{"formula": "Zr3WGe3Si5", "sg": "P2", "case": "+4.5% shear strain between [010] and [100]", "xc": "revTPSS", "computed energy band gap [eV]": 0.00}
{"formula": "Cu₃InO₂", "sg": "#67", "xc": "HSEsol", "computed energy band gap [eV]": 0.00}
{"formula": "AlGa₂N₃", "sg": "#8", "xc": "PBE0@PBE", "computed energy band gap [eV]": 4.54, "experiment": "AlGa2N3 (alloy, P63mc): band gap = 4.09 eV (film, photoluminescence peak)"}
{"formula": "GeSi₅N₈", "sg": "#166", "case": "1.5 GPa", "xc": "HSE06@PBE", "computed energy band gap [eV]": 3.66}
{"formula": "ZnCdSe₂", "sg": "#156", "xc": "HSE06@PBE", "computed energy band gap [eV]": 1.58, "experiment": "ZnCdSe2 (alloy, F-43m): band gap = 2.1 eV (experimental value quoted from Adachi's 2009 compilation)"}
{"formula": "Zn₅CdO₆", "sg": "#146", "xc": "r²SCAN", "computed energy band gap [eV]": 0.91}
{"formula": "zinc-blende gallium arsenide", "sg": "#216", "xc": "PBE0", "computed energy band gap [eV]": 1.45, "experiment": "band gap = 1.35 eV (direct)"}
{"formula": "LuCsS₂", "sg": "#194", "case": "+3% biaxial strain parallel to (0001)", "xc": "PBEsol", "computed energy band gap [eV]": 2.01}
{"formula": "NbTa₂HfC₄", "sg": "#65", "case": "-3% [100] uniaxial strain", "xc": "LDA", "computed energy band gap [eV]": 0.00}
{"formula": "GaB₃N₂P₂", "sg": "#160", "xc": "vdW-DF-C09", "computed energy band gap [eV]": 0.69}
{"formula": "Al₂NP", "sg": "#156", "xc": "B3LYP", "computed energy band gap [eV]": 0.80}
{"formula": "NaCl-type potassium iodide", "xc": "PBEsol", "computed energy band gap [eV]": 3.86, "experiment": "band gap = 6.0 eV (rocksalt)"}
{"formula": "beta-bismuth monoiodide", "xc": "GW (G0W0@PBEsol)", "computed energy band gap [eV]": 1.32, "experiment": "band gap = 0.09 eV (ARPES)"}
{"formula": "AlInBN₃", "sg": "#156", "xc": "LDA", "computed energy band gap [eV]": 1.17}
{"formula": "ZnCa₃O₄", "sg": "#187", "xc": "rSCAN", "computed energy band gap [eV]": 2.53}
{"formula": "orthorhombic perovskite BTO", "case": "under biaxial strain of +1.5% in the (010) plane, other dimensions fixed", "xc": "LDA", "computed energy band gap [eV]": 2.11, "experiment": "BaTiO3 (P4mm): band gap = 3.3 eV (n-type)"}
{"formula": "Co₆NbMo", "sg": "#123", "xc": "r²SCAN", "computed energy band gap [eV]": 0.00}
{"formula": "AlScY₂N₄", "sg": "#10", "xc": "PBE", "computed energy band gap [eV]": 0.27}
{"formula": "Sn₂Zn₄SiGeN₈", "sg": "#1", "case": "-3% biaxial strain parallel to (001)", "xc": "PW91", "computed energy band gap [eV]": 1.48}
{"formula": "SnTiSr₂O₆", "sg": "#123", "case": "with the lattice vectors of Ba₂TiSnO₆", "xc": "r2SCANh", "computed energy band gap [eV]": 3.05}
{"formula": "Al₂YN₃", "sg": "#164", "xc": "PBE", "computed energy band gap [eV]": 0.65}
{"formula": "Sn2SSe", "sg": "Pmm2", "case": "+1% biaxial strain in the (001) plane", "xc": "PBE+rVV10L", "computed energy band gap [eV]": 0.00}
{"formula": "ferroelectric LiNbO3", "sg": "R3c", "case": "-1% biaxial strain in the (10-10) plane", "xc": "PBE", "computed energy band gap [eV]": 3.47, "experiment": "unstrained LiNbO3 (ferroelectric, R3c): optical gap = 3.78 eV (direct, optical absorption)"}
{"formula": "NbZr₂HfO₈", "sg": "#115", "xc": "WC", "computed energy band gap [eV]": 0.00}
{"formula": "AgO₂", "sg": "#136", "xc": "PBEsol", "computed energy band gap [eV]": 0.00}
{"formula": "Cd₄SSeTe₂", "sg": "#160", "xc": "PBE", "remark": "doubtful: the gap is so narrow that the bands may be crossed or inverted", "computed energy band gap [eV]": 0.08}
{"formula": "rutile (titanium dioxide)", "xc": "HSE06", "computed energy band gap [eV]": 3.26, "experiment": "band gap = 3.0 eV (rutile, bulk)"}
{"formula": "BN (boron nitride)", "sg": "#194", "case": "+1% biaxial strain parallel to (0001)", "xc": "GFN1-xTB (tight binding)", "computed energy band gap [eV]": 3.26, "experiment": "unstrained BN (hexagonal, P63/mmc): band gap = 6.0 eV (direct)"}
{"formula": "AlB₇N₈", "sg": "#8", "case": "1 GPa", "xc": "HSE06@PBE", "computed energy band gap [eV]": 3.43}
{"formula": "cubic perovskite cesium cadmium fluoride", "sg": "#221", "xc": "HSE06@PBE", "computed energy band gap [eV]": 5.23}
{"formula": "PbC", "sg": "#187", "xc": "LDA", "computed energy band gap [eV]": 0.00}
{"formula": "ZnCdO₂", "sg": "#115", "xc": "r²SCAN", "computed energy band gap [eV]": 0.36}